Calculated properties

monoclinic Eu3NbO6 in P2_1/c, no. 14 was studied in DFT (r2SCAN) (remark: the magnetic order is undecided), where its highest magnetic moment on any atom equals 6.49 μB, its net magnetization equals 1.63 T and its FM stabilisation energy against the most favourable competing order equals 4 meV per magnetic atom.
Co6Al5Ge in Cmmm was studied in DFT (r2SCAN), where its highest magnetic moment on any atom equals 0.71 μB, its net magnetization equals 0.00 T, its spin polarization ratio at the Fermi energy (absolute value) equals 0.00 % and its FM stabilisation energy against the most favourable competing order equals -26 meV per magnetic atom.
Within DFT (r2SCAN), Sc7Au2Te2 in Imm2 (remark: the magnetic order is undecided) is found to have a highest magnetic moment on any atom of 0.14 μB, a net magnetization of 0.06 T, a spin polarization ratio at the Fermi energy (absolute value) of 13 % and a FM stabilisation energy against the most favourable competing order of 2 meV per magnetic atom.
monoclinic O47W17 in P2/m, no. 10 was studied in r2SCAN+U+rVV10 (remark: the magnetic order is undecided), where its highest magnetic moment on any atom equals 0.61 μB, its net magnetization equals 0.06 T, its spin polarization ratio at the Fermi energy (absolute value) equals 6 % and its FM stabilisation energy against the most favourable competing order equals 2 meV per magnetic atom.
Within hybrid DFT (HSE06), scheelite-type EuMoO4 (remark: the magnetic order is undecided) is found to have a highest magnetic moment on any atom of 6.80 μB, a net magnetization of 0.93 T and a FM stabilisation energy against the most favourable competing order of 0.0 meV per magnetic atom.
bilayer Ruddlesden–Popper La3Ni2O7 in Cmcm, no. 63 was studied in DFT (r2SCAN), where its highest magnetic moment on any atom equals 1.38 μB, its net magnetization equals 0.00 T and its FM stabilisation energy against the most favourable competing order equals -35 meV per magnetic atom. In the lab, it shows an ordered moment of 0.66 μB (powder, for Ni, 4 K, muon spin rotation).
Sr8Mn3N8 in C2/m was studied in r2SCAN+U (remark: the magnetic order is undecided), where its highest magnetic moment on any atom equals 3.34 μB, its net magnetization equals 0.03 T, its spin polarization ratio at the Fermi energy (absolute value) equals 87 % and its FM stabilisation energy against the most favourable competing order equals -13 meV per magnetic atom.
Within DFT (r2SCAN), K24Ag7FeF48 in P-1 (remark: the magnetic order is undecided) is found to have a highest magnetic moment on any atom of 4.01 μB, a net magnetization of 0.08 T and a FM stabilisation energy against the most favourable competing order of -1 meV per magnetic atom.
huntite-type Al3B4O12Yb was studied in DFT (r2SCAN) (remark: the magnetic order is undecided), where its highest magnetic moment on any atom equals 0.94 μB, its net magnetization equals 0.07 T and its FM stabilisation energy against the most favourable competing order equals 0.0 meV per magnetic atom.
triclinic CrO48Sc7Sr16W8 in P-1, no. 2 was studied in r2SCAN+U (remark: the magnetic order is undecided), where its highest magnetic moment on any atom equals 2.36 μB, its net magnetization equals 0.06 T and its FM stabilisation energy against the most favourable competing order equals -21 meV per magnetic atom.
Tm6NpO12 in R-3 was studied in DFT (r2SCAN) (remark: 4f moments left out; the magnetic order is undecided), where its highest magnetic moment on any atom equals 1.02 μB, its net magnetization equals 0.05 T and its FM stabilisation energy against the most favourable competing order equals 0.0 meV per magnetic atom.
orthorhombic CeOSi in Cmcm, no. 63 was studied in DFT (r2SCAN), where its highest magnetic moment on any atom equals 0.48 μB, its net magnetization equals 0.00 T, its spin polarization ratio at the Fermi energy (absolute value) equals 0.00 % and its FM stabilisation energy against the most favourable competing order equals -9 meV per magnetic atom.
Within r2SCAN+U, monoclinic Ca3InO32P8V4 in Cm, no. 8 (remark: the magnetic order is undecided) is found to have a highest magnetic moment on any atom of 1.46 μB, a net magnetization of 0.10 T and a FM stabilisation energy against the most favourable competing order of 0.0 meV per magnetic atom.
Within DFT (r2SCAN), triclinic Li2MgO13Si5V in P-1, no. 2 (remark: the magnetic order is undecided) is found to have a highest magnetic moment on any atom of 2.21 μB, a net magnetization of 0.00 T and a FM stabilisation energy against the most favourable competing order of -0.3 meV per magnetic atom.
hexagonal Co3Ga in P6_3/mmc, no. 194 was studied in DFT (r2SCAN), where its highest magnetic moment on any atom equals 1.77 μB, its net magnetization equals 1.27 T and its spin polarization ratio at the Fermi energy (absolute value) equals 73 %.
Within DFT (r2SCAN), tetragonal AlFe7 in P4/mmm, no. 123 is found to have a highest magnetic moment on any atom of 2.95 μB, a net magnetization of 2.21 T, a spin polarization ratio at the Fermi energy (absolute value) of 52 % and a FM stabilisation energy against the most favourable competing order of 46.5 meV per magnetic atom.
monoclinic CrNbTe4Zr in Cm, no. 8 was studied in DFT (r2SCAN), where its highest magnetic moment on any atom equals 3.55 μB, its net magnetization equals 0.00 T, its spin polarization ratio at the Fermi energy (absolute value) equals 0.00 % and its FM stabilisation energy against the most favourable competing order equals -22 meV per magnetic atom.
SrLaMgRuO6 in P21 was studied in DFT (r2SCAN), where its highest magnetic moment on any atom equals 1.52 μB, its net magnetization equals 0.00 T and its FM stabilisation energy against the most favourable competing order equals -31 meV per magnetic atom.
Within r2SCAN+rVV10, NiAl31Bi16P16 in C2 (remark: the magnetic order is undecided) is found to have a highest magnetic moment on any atom of 0.87 μB, a net magnetization of 0.01 T and a FM stabilisation energy against the most favourable competing order of 0.0 meV per magnetic atom.
orthorhombic Ca3Co2Sn7 in Cmmm, no. 65 was studied in DFT (r2SCAN) (remark: the magnetic order is undecided), where its highest magnetic moment on any atom equals 0.71 μB, its net magnetization equals 0.00 T, its spin polarization ratio at the Fermi energy (absolute value) equals 0.00 % and its FM stabilisation energy against the most favourable competing order equals -4 meV per magnetic atom.
tetragonal CuEu2H6 in I4/mmm, no. 139 was studied in DFT (r2SCAN), where its highest magnetic moment on any atom equals 6.50 μB, its net magnetization equals 0.00 T, its spin polarization ratio at the Fermi energy (absolute value) equals 0.00 % and its FM stabilisation energy against the most favourable competing order equals -9 meV per magnetic atom.
trigonal CSc3 in P-3m1, no. 164 was studied in r2SCAN+rVV10 (remark: the magnetic order is undecided), where its highest magnetic moment on any atom equals 0.50 μB, its net magnetization equals 0.08 T, its spin polarization ratio at the Fermi energy (absolute value) equals 0.00 % and its FM stabilisation energy against the most favourable competing order equals 1 meV per magnetic atom.
cubic Al3FeSc4 in Im-3m, no. 229 was studied in DFT (r2SCAN), where its highest magnetic moment on any atom equals 2.23 μB, its net magnetization equals 0.04 T, its spin polarization ratio at the Fermi energy (absolute value) equals 50 % and its FM stabilisation energy against the most favourable competing order equals 22 meV per magnetic atom.
Within DFT (r2SCAN), Zr3CoAs2 in Pnma is found to have a highest magnetic moment on any atom of 0.78 μB, a net magnetization of 0.00 T, a spin polarization ratio at the Fermi energy (absolute value) of 0.00 % and a FM stabilisation energy against the most favourable competing order of -8 meV per magnetic atom.
Within DFT (r2SCAN), orthorhombic Ba2CoCu2DyO7 in Pmmm, no. 47 (remark: 4f moments left out) is found to have a highest magnetic moment on any atom of 2.01 μB, a net magnetization of 0.00 T, a spin polarization ratio at the Fermi energy (absolute value) of 0.00 % and a FM stabilisation energy against the most favourable competing order of -8 meV per magnetic atom.
orthorhombic FePZr in Pnma, no. 62 was studied in r2SCAN+rVV10, where its highest magnetic moment on any atom equals 2.28 μB, its net magnetization equals 0.00 T, its spin polarization ratio at the Fermi energy (absolute value) equals 0.00 % and its FM stabilisation energy against the most favourable competing order equals -77 meV per magnetic atom.
triclinic Li3NiO12Sb4 in P1, no. 1 was studied in DFT (r2SCAN) (remark: the magnetic order is undecided), where its highest magnetic moment on any atom equals 1.62 μB, its net magnetization equals 0.00 T, its spin polarization ratio at the Fermi energy (absolute value) equals 0.00 % and its FM stabilisation energy against the most favourable competing order equals 0.0 meV per magnetic atom.
Within DFT (r2SCAN), orthorhombic B3Mn8Si2 in Pmmn, no. 59 (remark: the magnetic order is undecided) is found to have a highest magnetic moment on any atom of 3.16 μB, a net magnetization of 0.00 T, a spin polarization ratio at the Fermi energy (absolute value) of 0.00 % and a FM stabilisation energy against the most favourable competing order of -3 meV per magnetic atom.
monoclinic Al4Fe3Mn2 in C2/m, no. 12 was studied in DFT (r2SCAN) (remark: the magnetic order is undecided), where its highest magnetic moment on any atom equals 3.35 μB, its net magnetization equals 0.92 T, its spin polarization ratio at the Fermi energy (absolute value) equals 0.00 % and its FM stabilisation energy against the most favourable competing order equals -40 meV per magnetic atom.
Within DFT (r2SCAN), antiperovskite CuFe3N is found to have a highest magnetic moment on any atom of 2.52 μB, a net magnetization of 1.71 T, a spin polarization ratio at the Fermi energy (absolute value) of 75 % and a FM stabilisation energy against the most favourable competing order of 18 meV per magnetic atom. In experiments on CuFe3N (Pm-3m), the saturation magnetisation is 1.6992 T (300 K, 10 nm thick polycrystalline film).
Within DFT (r2SCAN), orthorhombic B3Cr2 in Cmcm, no. 63 is found to have a highest magnetic moment on any atom of 1.62 μB, a net magnetization of 0.00 T and a spin polarization ratio at the Fermi energy (absolute value) of 0.00 %.
cubic O6Sc3V in Ia-3, no. 206 was studied in r2SCAN+U, where its highest magnetic moment on any atom equals 1.57 μB, its net magnetization equals 0.00 T and its FM stabilisation energy against the most favourable competing order equals -1 meV per magnetic atom.